Computed values

MgLu2TiO6 (R-3, #148)
functional: TPSS
theoretical band gap: 3.46 eV

cubic perovskite KTaO3, initial space group P4mm
functional: hybrid DFT (HSE06)
theoretical band gap: 3.52 eV
lab value: band gap 3.5 eV (powder, diffuse reflectance)

Hf3Fe2Ni (P4/mmm, #123), +1% uniaxial strain parallel to [100]
functional: hybrid DFT (HSE06)
theoretical band gap: 0.00 eV

ZnV2O6 (C2, #5), [010]–[001] shear strain: +1.8%
functional: N12-SX
theoretical band gap: 4.06 eV
lab value: unstrained ZnV2O6 (C2/m): band gap 2.09 eV (powder, diffuse reflectance)

NaCaBN2 (I-4m2, #119)
functional: hybrid DFT (HSE06)
theoretical band gap: 3.01 eV

Al6N5P (P31m)
functional: LAK
theoretical band gap: 4.25 eV

AuCuZn (P3m1)
functional: hybrid DFT (HSE06)
theoretical band gap: 0.00 eV

TiSiO4 (I-4, #82)
functional: DFT (LDA)
theoretical band gap: 4.13 eV

MnNi5 (P2/m, #10)
functional: AM05
theoretical band gap: 0.00 eV

InBi (P6_3mc, #186)
functional: DFT (r2SCAN)
theoretical band gap: 0.00 eV

PbGeSeTe (R3m, #160)
functional: hybrid DFT (HSE06)
theoretical band gap: 0.80 eV

TaVMo2 (Cmmm, #65)
functional: DFT-PBEsol
theoretical band gap: 0.00 eV

MgCu2Zn3 (Cmmm, #65)
functional: r2SCAN+SOC
theoretical band gap: 0.00 eV

BeHg3S2Se2 (Fmm2, #42), -2% equibiaxial strain in (001)
functional: vdW-DF-cx
remark: doubtful: the gap is so narrow that the bands may be crossed or inverted
theoretical band gap: 0.11 eV

K2NaLiTe2 (P-4m2)
functional: hybrid DFT (HSE06)
theoretical band gap: 3.14 eV

A7 Sb
functional: AM05
theoretical band gap: 0.00 eV
lab value: Sb (amorphous): band gap 0.1 eV

NaPVO4 (I-4, #82)
functional: hybrid DFT (HSE06)
remark: doubtful: the run may have ended in a false, metastable or unconverged electronic or spin state
theoretical band gap: 0.00 eV

InAlN2 (P3m1, #156), -1% equibiaxial strain in (11-20)
functional: hybrid DFT (HSE06)
theoretical band gap: 2.15 eV
lab value: Al0.5In0.5N (alloy, wurtzite, P63mc): optical gap 2.56 eV (film, sputtered on sapphire, degenerate n-type 10^20-10^21 cm-3, Burstein-Moss shifted)

rock-salt CaSe (Fm-3m), +0.5% uniaxial strain along [111]
functional: hybrid DFT (HSE06)
theoretical band gap: 3.03 eV
lab value: unstrained CaSe (NaCl type, Fm-3m): band gap 3.85 eV (single crystal, 2 K, indirect, X conduction band to Gamma valence band)

SrCaO2 (P4/mmm)
functional: DD-r2SCANH
theoretical band gap: 6.30 eV

wurtzite BP (P63mc), +1% uniaxial strain along [11-20]
functional: GW (G₀W₀@HSE06)
theoretical band gap: 1.91 eV
lab value: unstrained BP (zinc blende, F-43m): band gap 2.0 eV

Au2HfCl2Br4 (C2/m, #12)
functional: DFT-PBEsol
theoretical band gap: 1.32 eV

Y2NO (C2/m, #12)
functional: hybrid DFT (HSE06)
theoretical band gap: 0.00 eV

NbNi2Si3 (P-4m2, #115), keeping the VNi2Si3 lattice
functional: r2SCAN+rVV10
theoretical band gap: 0.00 eV